Simulation summary

Task: estimate the DD-RSH-CAM+SOC result for Ca2SrSSe2 (Immm) (-3.6% equibiaxial strain in (001), other strain components zero).
Answer: calculated electronic band gap 3.23 eV

Task: estimate the PBEsol+DMFT result for ZrNi2Si2 (I4/mmm) (-2.25% biaxial strain in the (110) plane).
Answer: calculated electronic band gap 0.00 eV

Q: What does DD-PBE0 give for Ag2PbO2 (silver plumbite) (C2/c) (+2.4% equibiaxial strain in (010), other strain components zero)?
A: The calculated electronic band gap is 2.47 eV.

Task: estimate the HSE result for Sc2InN3 (P-3m1) (+0.5% uniaxial strain along [0001]).
Answer: calculated electronic band gap 2.09 eV

Task: estimate the HSE result for KLaPbSeTe2 (Cmcm).
Answer: calculated electronic band gap 1.31 eV

Q: What does HSE06+D3(BJ) give for ordered TaSnS3.5Se0.5 (P3m1) (uniaxial strain ε = -1.5% along [11-20])?
A: The calculated electronic band gap is 0.00 eV.

Q: What does r²SCAN+D4 give for ordered Ga0.8Al0.2P0.6As0.4 (Imm2)?
A: The calculated electronic band gap is 1.62 eV.

Q: What does HLE17 give for SnGeSi6 (P-42m)?
A: The calculated electronic band gap is 0.91 eV.

Experimentally, ZnO (hexagonal) has a band gap of 3.3 eV (298 K, direct, approximate).
Q: What does QSGW give for graphitic zinc oxide?
A: The calculated electronic band gap is 4.06 eV.

Task: estimate the GGA-PBEsol result for RhMo2Nb2Ta (I4mm) (at a pressure of 16 GPa).
Answer: calculated electronic band gap 0.00 eV

Task: estimate the TASK result for ordered AlP0.25Sb0.75 (P3m1).
Answer: calculated electronic band gap 1.39 eV

Q: What does DFT-LDA give for GaNi2Sb (P-6m2)?
A: The calculated electronic band gap is 0.00 eV.

Task: estimate the GGA-PBEsol result for MoInO4F (C2/m) (at a pressure of 6 GPa).
Answer: calculated electronic band gap 3.54 eV

Q: What does PBEsol+DMFT give for RuRh (Pm-3m) (keeping the RhAl lattice)?
A: The calculated electronic band gap is 0.00 eV.

Q: What does HSEsol+SOC give for Al3IrTa2 (P6_3/mmc)?
A: The calculated electronic band gap is 0.00 eV.

Task: estimate the HSEsol result for Sc2AlN3 (P2/m).
Answer: calculated electronic band gap 1.33 eV

Q: What does r²SCAN+D3(BJ) give for ordered CuZn2Ge0.5Si0.5 (P-6m2)?
A: The calculated electronic band gap is 0.00 eV.

Q: What does HSE give for Au3In2Sb5 (R3m) (keeping the In2Ga3Sb5 lattice)?
A: The calculated electronic band gap is 0.00 eV.

Q: What does HSE give for In3Cu2 (P-3m1) (keeping the Pd2In3 lattice)?
A: The calculated electronic band gap is 0.00 eV.

Experiment gives unstrained GaAs (F-43m) a band gap of 1.5 eV (300 K).
Task: estimate the r²SCAN result for zinc-blende GaAs (F-43m) (+3.6% uniaxial strain along [111], other dimensions held).
Answer: calculated electronic band gap 0.54 eV

Measurements on GaTe0.5Se0.5 (alloy, monoclinic, C2/m) find a band gap of 1.8 eV (nanostructure, photoluminescence).
Task: estimate the HSE03 result for ordered GaTe0.5Se0.5 (R3m) (+3% equibiaxial strain in (0001), other strain components zero).
Answer: calculated electronic band gap 0.83 eV

In experiments on ZnCN2 (I-42d), the band gap is 4.32 eV (indirect gap).
Task: estimate the DFT-LDA result for ZnCN2 (I-42d).
Answer: calculated electronic band gap 3.51 eV

Q: What does HSE give for Zn3AsBr3 (Pm)?
A: The calculated electronic band gap is 2.14 eV.

When unstrained Sb (amorphous) is measured, the band gap is 0.1 eV.
Task: estimate the HSE result for rhombohedral Sb (R-3m) (-0.5% biaxial strain in the (11-20) plane).
Answer: calculated electronic band gap 0.00 eV

Q: What does HSE06+D3 give for ordered ScBr2I0.5Cl0.5 (Cm)?
A: The calculated electronic band gap is 3.84 eV.

Q: What does HSE give for SrIn4AgPd2 (Immm)?
A: The calculated electronic band gap is 0.00 eV.

Task: estimate the HSE result for HfSc2Te4 (Cmmm) ((001) in-plane biaxial strain of +2%).
Answer: calculated electronic band gap 0.00 eV

Q: What does DFT-LDA give for Nb3Ta3As3Sb2P (C2) ((001) in-plane biaxial strain of -2.25%)?
A: The calculated electronic band gap is 0.00 eV.

Task: estimate the HSEsol result for Al3Co4Ge (Pmmm).
Answer: calculated electronic band gap 0.00 eV

Task: estimate the HSE result for AlGa2N2P (Imm2) ((001) in-plane biaxial strain of +0.8%).
Answer: calculated electronic band gap 1.15 eV

Q: What does HSE give for ordered Hf0.5Zr0.5Pd (Pmmm)?
A: The calculated electronic band gap is 0.00 eV.

Task: estimate the HSE result for Na4Be4As3P (I4mm).
Answer: calculated electronic band gap 2.03 eV